DFT results

DFT-LDA gives Cd1 S2 Se2 Sn3 (R-3m, #166) (+0.5% (0001) biaxial strain) a calculated E_g of 0.00 eV.

r2SCAN+rVV10 predicts that Al2 S1 Se1 (P-6m2, #187) has a calculated E_g of 1.54 eV.

PBE0@PBE predicts that demicheleite-(Cl) (bismuth sulfochloride) has a calculated E_g of 3.09 eV. As measured, it has a band gap of 1.89 eV (experimental value quoted from Springer Materials).

DFT-LDA gives Ni1 Si4 Ti1 (P4/mmm, #123) a calculated E_g of 0.00 eV.

GLLB-SC gives Ca2 O6 Sn1 Ti1 (P4/mmm, #123) (pressurized to 3 GPa) a calculated E_g of 4.10 eV.

PW91 gives Ba2Pd4PSb3 (P4mm) (on the lattice of Ba2Pd4PAs3) a calculated E_g of 0.00 eV.

r²SCAN gives O5 Ta1 V1 (I4mm, #107) a calculated E_g of 0.43 eV.

HSE06@PBE gives Mg1 O2 Zn1 (P3m1, #156) a calculated E_g of 3.46 eV. Measurements on Mg1 O2 Zn1 (alloy, P63mc) find a band gap of 4.5 eV (film).

HSE06@PBE gives magnesium telluride (MgTe) (P63mc, #186) (+1% axial strain in the [11-20] direction) a calculated E_g of 3.22 eV. In experiments on unstrained MgTe (phase not stated), the band gap is 3.49 eV.

WC gives Cd4 S1 Se1 Te2 (P3m1, #156) (+1.5% (0001) biaxial strain, out-of-plane dimension fixed) (remark: doubtful: the gap is so narrow that the bands may be crossed or inverted) a calculated E_g of 0.07 eV.

PBE0@PBE gives AlB3N4 (C2/m) (+1% biaxial strain in the (001) plane, other dimensions held) a calculated E_g of 4.72 eV.

HSE06@PBE predicts that K1 Nb1 Se2 (P63/mmc, #194) (-3% (0001) biaxial strain, out-of-plane dimension fixed) has a calculated E_g of 1.20 eV.

GW (G0W0@PBE) predicts that Al1 Ga2 In1 P4 (Amm2, #38) (-2% (100) biaxial strain) has a calculated E_g of 1.79 eV.

HSE06@PBE predicts that Hf2S3O (P21) (+2.4% biaxial strain in the (001) plane) has a calculated E_g of 2.23 eV.

GGA-PBEsol gives a two-dimensional structure of S4 Se2 W3 a calculated E_g of 1.87 eV.

GGA-PBE gives Nb1 Ni2 Sc1 (Pm, #6) (-1.2% axial strain in the [100] direction) a calculated E_g of 0.00 eV.

r²SCAN gives Ru2 Ti1 W1 (P4/mmm, #123) (lattice fixed to that of TiNbRu2) a calculated E_g of 0.00 eV.

PBE0 predicts that YTaO4 (I-4m2) (on the lattice of ScTaO4) has a calculated E_g of 4.88 eV. When unstrained YTaO4 (phase not stated) is measured, the optical gap is 5.2 eV (luminescence excitation spectrum).

DFT-LDA predicts that Mo1 S1 Se3 W1 (P3m1, #156) (-3% axial strain in the [0001] direction) has a calculated E_g of 0.61 eV.

HSE06@PBE predicts that strontium aluminum tantalate (Sr2AlTaO6) (P4/mmm, #123) (+2% (001) biaxial strain) has a calculated E_g of 2.97 eV.

TPSS gives Hf3 N8 Si3 (Imm2, #44) a calculated E_g of 1.54 eV.

rev-vdW-DF2 gives Ge2 La1 Sb1 Te5 (P3m1, #156) (lattice fixed to that of YGe2SbTe5) a calculated E_g of 0.57 eV.

HSE06@PBE gives K1 P3 Sn3 (Pnma, #62) (-3.6% axial strain in the [010] direction) a calculated E_g of 1.83 eV.

GGA-PBEsol predicts that Ge1 N2 O1 Si1 (P21, #4) (+1.5% (010) biaxial strain) has a calculated E_g of 3.57 eV.

GGA-PBEsol predicts that barium hexaboride (BaB6) (Pm-3m, #221) has a calculated E_g of 0.00 eV.

GFN1-xTB (tight binding) gives Si7 Sn1 (P21/m, #11) (-0.8% axial strain in the [001] direction) a calculated E_g of 0.00 eV.

HSE gives Li5 O5 Ta1 (C2/m, #12) (+0.8% axial strain in the [100] direction) a calculated E_g of 5.23 eV.

GGA-PBE predicts that Cu2O (Pn-3m) has a calculated E_g of 0.51 eV. In experiments on it, the band gap is 2.1 eV (298 K).

HSE06@PBE predicts that Ca1 Hf2 O6 Sr1 (Imm2, #44) has a calculated E_g of 5.95 eV.

revPBE gives Co3PtNi3 (R3m) (+2% uniaxial strain along [0001]) a calculated E_g of 0.00 eV.

DFT-LDA predicts that In4YSc3N8 (P3m1) has a calculated E_g of 1.05 eV.

HSE06@PBE gives Ba2 O6 Pb1 Zr1 (Fm-3m, #225) (-1% (001) biaxial strain) a calculated E_g of 3.77 eV.